DFT results

Task: estimate the GGA-PBE result for a two-dimensional (2D) nanosheet of ordered WSe1.5Te0.5.
Answer: lattice constant a 3.380 Å, lattice constant b 5.841 Å, mean distance to the nearest neighbour 2.580 Å and height between the outermost atoms 3.571 Å

Task: estimate the GGA-PBEsol result for As1 Ga1 In1 P1 [P3m1] (uniaxial [0001] strain of -3%, laterally clamped) (remark: doubtful: the gap is so narrow that the bands may be inverted).
Answer: electron effective mass 0.09 electron masses

Q: What does rev-vdW-DF2 give for As2 Ta1 [I4/mmm]?
A: The density of states within about 0.2 eV of the Fermi level is 0.469 states/eV per atom and the mean Fermi velocity is 8.683 10⁵ m/s.

Q: What does GGA-PBEsol give for Ge1 O8 Si2 Sn1 [P3] (under 6 GPa)?
A: The electron effective mass is 0.51 electron masses.

Q: What does GGA-PBEsol give for ordered Ga0.125Al0.875N [Pmm2] (remark: doubtful)?
A: The electron effective mass is 0.37 electron masses.

Task: estimate the WC result for a two-dimensional (2D) nanosheet of Bi2 Ge1 Te4.
Answer: calculated smallest direct gap 0.690 eV

Task: estimate the GGA-PBE result for ordered Cd0.2Hg0.8Te [I-4m2].
Answer: bulk modulus 34 GPa

Task: estimate the GGA-PBE result for ordered Sc0.8In0.2N [I4/mmm] (ε_biax = +0.75% in the (001) plane).
Answer: strain normal to the (001) plane -0.505 %

Task: estimate the GGA-PBEsol result for Au1 Cl6 Ga1 K2 [Fm-3m].
Answer: volume 25.2 Å³ per atom

Task: estimate the GGA-PBEsol result for Al1 Ga1 In2 O6 [Cm] (ε_biax = +3% in the (001) plane).
Answer: volume 12.1 Å³ per atom

As measured, unstrained MoTe2 (P63/mmc) has a highest zone-centre phonon of 290 cm⁻¹ (micro-Raman).
Task: estimate the LDA result for 2H-MoTe2 [P6_3/mmc] (ε_biax = +3% in the (0001) plane) (remark: without LO-TO splitting).
Answer: highest zone-center phonon 286 cm⁻¹

Task: estimate the GGA-PBE result for Ca1 Cu1 Se2 [P4/mmm].
Answer: volume 23.4 Å³ per atom

Q: What does GGA-PBEsol give for Ge1 Pd2 Pt2 V1 [Pmmm]?
A: The density of states within about 0.2 eV of the Fermi level is 0.763 states/eV per atom.

Task: estimate the PBE+D4 result for Bi1 Se3 [P4/mmm].
Answer: formation energy 0.17 eV per atom

Q: What does revPBE give for Pd3Cu3Sn2 [R-3m] (at 8 GPa)?
A: The density of states within about 0.2 eV of the Fermi level is 0.291 states/eV per atom.

Q: What does GGA-PBEsol give for Mg1 Nb1 O6 Ta1 [P4_2nm]?
A: The electron effective mass is 1.68 electron masses.